Q: What does r2SCAN+U give for KCo3O6 (P-31m)?
A: The ΔH_f is -1.24 eV per atom.

Q: What does r²SCAN give for the (001) surface plane of BaRe2P2 (I4/mmm)?
A: The workfunction is 1.25 eV.

Task: estimate the r²SCAN result for YCu2O2Cl (Cmmm).
Answer: density ρ 4.63 g/cc and cohesive energy 5.03 eV per atom

Q: What does PBEsol give for Tb2Rh3Sn5 (Ibam)?
A: The volume per atom is 21.1 Å^3/atom.

Task: estimate the a fit to the RPA's screening (on r2SCAN's bands) result for magnesium indium selenide (MgIn2Se4) (I-4).
Answer: inverse range of the dielectric screening 1.16 Å⁻¹

Task: estimate the r2SCAN+rVV10 result for 2H-YCuO2 (P63/mmc).
Answer: volume per atom 15.2 Å^3/atom

Q: What does r2SCAN+rVV10 give for the (0001) surface plane of CsInZr2O6 (P-31m) (another cut) (remark: may be polar)?
A: The surface formation energy is 0.79 J/m².

Task: estimate the VASP (PBE, initial state) result for a dimer-reconstructed surface with F–Si–Si(O)–H units, strained by −1 percent.
Answer: Si(2p) core-electron binding energy shift at the left atom 0.56 eV and Si 2p chemical shift for the right-hand atom 0.20 eV

Task: estimate the VASP (PBEsol with hybrid band edges) result for GaP doped to 10^17.1 cm⁻³ with zinc, grown at 800 °C in 10^−1 bar of hydrogen with the anion chemical potential a fraction 0.75 of the way from the anion-poor to the anion-rich limit, and subsequently annealed at 475 °C.
Answer: log₁₀ of the hole density in cm⁻³ 17.06, acceptor ionization energy 0.0451 eV, log₁₀ of the concentration of compensating charges in cm⁻³ 15.18 and thermodynamic supersaturation -0.743 eV

Task: estimate the r²SCAN result for ZrGa2 (Cmmm).
Answer: elastic shear modulus 71 GPa and Young's modulus (Y) 174 GPa

Task: estimate the HSE (33% exact exchange) with PBEsol spin-orbit shift result for GaAs, doped with 10^18.2 cm⁻³ Be, grown at 550 °C with anion share 0.55 and 10^−1 bar of hydrogen, annealed at 400 °C.
Answer: acceptor ionization energy 0.0205 eV

Q: What does our DFT code (PBEsol) give for SiC: 4H-SiC with 2 C, 1 F and 1 N added, in charge state +1, structure cb4c1b?
A: The ΔE vs. initial structure is -5.05 eV.

Q: What does r2SCAN+rVV10 give for the (100) surface plane of LiPt2Al (Fm-3m)?
A: The surface formation energy is 1.95 J/m².

Task: estimate the VASP (PBEsol with hybrid band edges) result for CuI, doped with 10^15 cm⁻³ Li, grown at 250 °C with anion share 0.85.
Answer: log₁₀ of the hole density in cm⁻³ 18.97 and log₁₀ of the concentration of compensating charges in cm⁻³ 16.98

Experimentally, ZnTe (F-43m) has a density of 5.636 g/cm³ (300 K) and a cohesive energy of 2.25 eV per atom (298 K).
Task: estimate the r2SCAN+rVV10 result for cubic zinc telluride.
Answer: density ρ 5.70 g/cc, energy above the lowest-energy combination of other phases -363 meV per atom and cohesive energy 2.63 eV per atom

As measured, TiO2 (I41/amd) has a band gap of 3.2 eV (anatase).
Q: What does r2SCAN+rVV10 give for anatase titanium dioxide?
A: The calculated E_gap is 2.51 eV.

Task: estimate the r²SCAN result for Ni3GaTe2 (P63/mmc).
Answer: density ρ 7.41 g/cc, energy above the lowest-energy combination of other phases -8 meV per atom, cohesive energy 3.86 eV per atom and total DOS at the Fermi energy 0.61 per eV per atom

Q: What does r²SCAN give for Ba2ScInO5 (P4/nmm)?
A: The volume per atom is 16.0 Å^3/atom.

Task: estimate the HSE06, with the vacuum from r2SCAN+rVV10 result for the (010) surface plane of uranyl bromide (UO2Br2) (Pmna).
Answer: E_vac − E_VBM (HSE06) 8.24 eV and E_vac − E_CBM (HSE06, most stable face) 5.03 eV

Q: What does our DFT code (PBE) give for Pd/Pt/Au(111), 150 °C?
A: The d-band center relative to the Fermi level is -1.68 eV, the lowest second-layer exchange energy is -0.07 eV, the adsorbate–substrate stretch frequency of on-top CO is 482 cm^-1 and the C-O bond stretching frequency of CO in the on-top position is 2054 cm^-1.

Q: What does r2SCAN+rVV10 give for the (331) surface plane of PdPb2 (Fm-3m)?
A: The surface formation energy is 0.71 J/m².

In experiments on LaIrSi (P213), the volume is 21.47 Å³/atom (diffraction).
Task: estimate the r²SCAN result for LaIrSi (P213).
Answer: volume per atom 22.0 Å^3/atom

Q: What does PBE give for the point defect H_i in La2Ni3 (P-3m1)?
A: The binding energy (BE) of one additional H atom is 0.81 eV, the ΔV on adding one H atom is 0.2 Å3 and the net cell magnetic moment change ΔM for one added H atom is 0.00 μ_B.

Task: estimate the r²SCAN result for Ba2CaBiO6 (R-3).
Answer: density ρ 6.37 g/cc, energy above the lowest-energy combination of other phases 69 meV per atom, cohesive energy 4.80 eV per atom and total DOS at the Fermi energy 0.59 per eV per atom